- bismuth orthoniobate (C2/c): hybrid DFT (HSE06) calculated smallest direct gap 3.882 eV; vs lab value: BiNbO4 (P-1): band gap = 3.36 eV (powder, diffuse reflectance)
- Pd₄AuCuSn₄ (Pm), uniaxial strain ε = +3.6% along [010]: DFT (PBEsol) volume 18.8 Å³/atom